DFT results

formula, symmetry, case, theory, cell volume per atom [Å³/atom], experiment
Al4TeSeS2, No. 156, -, PBE+D3(BJ), 24.3, -
Y2MnAsO7, Imma, -, PBE+U, 11.7, -
LaTaO4 (lanthanum orthotantalate), No. 13, -, GGA-PBE, 14.1, LaTaO4 (Cmc21): volume = 13.63 Å³/atom (diffraction)
ordered Mg0.5Zn0.5O, No. 166, -2% biaxial strain parallel to (0001), GGA-PBE, 9.6, -
Ru3IrO8, No. 65, +2% biaxial strain parallel to (010), r²SCAN, 10.8, -
B2 MgAg, No. 221, -, r²SCAN, 18.0, volume = 17.64 Å³/atom (diffraction)
Gd9Nb4As, P63/mmc, -, PBE+U, 27.8, -
Ga3Al3N4As2, No. 25, +2% [010] uniaxial strain, PET-MAD-S 1.6 (machine-learned potential), 14.2, -
buetschliite (K2CaC2O6), -, +1.5% biaxial strain parallel to (0001), MACE-MPA-0 (machine-learned potential), 14.8, unstrained K2CaC2O6 (R-3m): volume = 13.80 Å³/atom (diffraction)
VPdNi, Imm2, -, GGA-PBE, 13.0, -
RuIrNi, No. 156, -, PET-OMat-S (machine-learned potential), 13.2, -
ordered Sn0.25Si0.25Ge0.5, No. 160, +3% biaxial strain parallel to (0001), LDA, 24.9, -
SnGeS3Se, No. 46, +3% biaxial strain parallel to (001), GGA-PBEsol, 23.1, -
Au, Fm-3m, -, GGA-PBE, 18.2, volume = 16.96 Å³/atom (diffraction)
Bi2VSbO8, I-4, -, GGA-PBE, 13.7, -
BaPbTi2O6, No. 38, -, SevenNet-0 (machine-learned potential), 13.3, -
PbTiO2S, No. 25, pressure: 9 GPa, GGA-PBEsol, 14.3, -
ZrTi2VC4, No. 47, -2.4% biaxial strain parallel to (001), GGA-PBE, 10.2, -
Hg3Bi2, No. 224, -, MACE-MPA-0 (machine-learned potential), 36.3, -
HfZrO4, Cmmm, -, SevenNet-0 (machine-learned potential), 13.0, -
FeCo3PdNi3, No. 115, +1.2% [001] uniaxial strain, GGA-PBEsol, 11.1, -
Sb (elemental antimony), No. 229, -, r²SCAN, 26.9, "Sb (R-3m): volume = 29.96 Å³/atom (4 K, diffraction)"
WGe2 (tungsten digermanide), No. 139, -, PET-OMAD-S (machine-learned potential), 14.9, -
LiMnCrF6, No. 102, -, PBE+U, 12.1, -